With LDA, we obtain for trigonal TlMgO6I [P312] a directional harmonic mean hole mass ⟨1/mh*⟩⁻¹ of 3.342 m0, a G_VRH of 55.21 GPa, a modulus of elasticity (Hill average) of 145.9 GPa, a C11 of 242.4 GPa and a C12 of 111.5 GPa. Calculations on orthorhombic niobium palladium silicide (Nb2PdSi2) [Immm] with r²SCAN+SOC yield a formation energy of -0.70 eV/atom. Calculations on trigonal ordered Sn0.25Ge1.75Pb [P3m1] with BLYP yield a volume per atom of 33.7 Å3/atom. Calculations on Cs2K2Cd4AsP3 [Cm] (at 1 GPa) with PBEsol yield a volume per atom of 28.8 Å3/atom. Calculations on Ca3AlO4F [I4/mcm] with r2SCAN yield a theoretical direct gap Eg,dir of 5.734 eV. Calculations on tetragonal potassium tetrafluoroaurate [I4/mcm] with PBEsol (remark: without LO-TO splitting) yield a highest-frequency Γ mode without LO–TO splitting of 581 cm^-1. Calculations on rhombohedral AlScCO [R-3m] with r2SCAN yield a lattice constant a of 3.274 Å, a c-axis lattice parameter of 30.12 Å, a density ρ of 3.562 g/cm³ and a mean NN distance of 1.990 Å. When it is measured, a = 3.26, c = 30.116 Å (293 K, diffraction). With PET-MAD-S 1.6 (machine-learned potential), we obtain for tetragonal zirconium germanate [I41/amd] (+1% biaxial strain parallel to (001)) a direction-averaged lattice contribution to the thermal conductivity at room temperature of 15.77 W/(m K), a lattice thermal conductivity κ⊥ (normal to c) at room temperature of 13.97 W/(m K), a lattice thermal conductivity parallel to c (300 K) of 19.36 W/(m K) and a κl,avg (300 K, no isotope scattering) of 16.09 W/(m K). Calculations on tetragonal In3NaP2Te2 [P-4m2] (-3% biaxial strain parallel to (001)) with HSE06 yield a lattice strain perpendicular to the (001) planes of 2.816 %. With PBEsol, we obtain for monoclinic ordered Zn0.5Hg0.5O [C2/c] (-3% biaxial strain parallel to (001)) (remark: without LO-TO splitting) a highest-frequency Γ mode without LO–TO splitting of 617 cm^-1. Calculations on orthorhombic La-Cu-Al compound La2CuAl [Pmm2] with PET-OMat-S (machine-learned potential) (remark: without LO-TO splitting) yield a highest-frequency Γ mode without LO–TO splitting of 239 cm^-1. With rSCAN, we obtain for BaInAs [P3m1] a theoretical direct gap Eg,dir of 0.927 eV. Calculations on cubic Nb-Co compound NbCo5 [F-43m] (under 6 GPa pressure) with HSE06 (remark: doubtful: the run may have ended in a false, metastable or unconverged electronic or spin state) yield a DOS near EF (about ±0.2 eV) of 0.548 states/eV per atom and an electron spin polarization in an energy window around EF of -45.42 %. Calculations on rhombohedral Zn-Ni-In compound Zn2Ni3In [R-3m] with PBEsol yield an ab-plane ρ × λ of 14.46 10⁻¹⁶ Ω m², a (ρλ)_c of 7.509 10⁻¹⁶ Ω m², a Poisson's ratio (Voigt–Reuss–Hill average) of 0.374, a longitudinal acoustic velocity (polycrystalline average) of 4.489 km/s, an isotropic aggregate VS of 2.015 km/s and a Debye characteristic temperature from elastic data of 281.4 K. Calculations on monoclinic magnesium cadmium mercury sulfide (MgCdHgS3) [Cm] with PBEsol yield a theoretical VBM–CBM gap of 1.07 eV. Calculations on rhombohedral nickel stannate [R-3] (uniaxial strain ε = -0.75% along [11-20]) with HSE06 yield a volume per atom of 11.1 Å3/atom.